{"formula": "Cs3Br2I", "sg": "P-3m1", "xc": "HSEsol", "calculated smallest direct gap [eV]": 4.739}
{"formula": "Be2CdZn2S5", "sg": "#160", "xc": "hybrid DFT (HSE06)", "remark": "doubtful: it includes the strain energy of another functional's geometry", "E_f [eV/atom]": -0.93}
{"formula": "Hf2ZrRuN4", "sg": "P-6m2", "xc": "DFT (r2SCAN)", "average DOS within approximately ±0.2 eV of the Fermi level [states/eV per atom]": 0.523}
{"formula": "rhombohedral Ir3Te8", "xc": "DFT (r2SCAN)", "remark": "without LO-TO splitting", "highest Γ-point phonon frequency [cm⁻¹]": 183}
{"formula": "SrZn2P4", "sg": "#139", "xc": "mBEEF", "calculated bandgap energy [eV]": 0.00}
{"formula": "V8Au", "sg": "#139", "case": "(001) in-plane biaxial strain of +2%, no out-of-plane cell relaxation", "xc": "r²SCAN+SOC", "average DOS within approximately ±0.2 eV of the Fermi level [states/eV per atom]": 1.016}
{"formula": "A15 V3Pt", "measured": "volume = 13.95 Å³/atom (diffraction)", "xc": "MACE-MPA-0 (machine-learned potential)", "volume [Å³/atom]": 13.9}
{"formula": "InS", "sg": "#58", "case": "ε_biax = +0.8% in the (001) plane", "measured": "unstrained InS (orthorhombic, Pnnm): smallest direct gap = 2.58 eV (single crystal, 10 K, optical absorption)", "xc": "hybrid DFT (HSE06)", "remark": "doubtful: the result may owe much to the strain of another method's geometry", "calculated smallest direct gap [eV]": 2.529}
{"formula": "Y3ScO6", "sg": "#148", "xc": "hybrid DFT (HSE06)", "E_f [eV/atom]": -3.75}
{"formula": "Mg2CdZnTe4", "sg": "Pmm2", "case": "+1.12% shear strain between [010] and [100]", "xc": "DFT-LDA", "elastic strain energy [meV per atom]": 0.287, "τ [GPa]": 0.120}
{"formula": "GaAlSe2", "sg": "P-6m2", "xc": "DFT-LDA", "volume [Å³/atom]": 23.6}
{"formula": "Hf2ZrS6", "sg": "#8", "case": "uniaxial ε_[100] = +2%, ε_⊥ = 0", "xc": "DFT (r2SCAN)", "remark": "without LO-TO splitting", "highest Γ-point phonon frequency [cm⁻¹]": 398}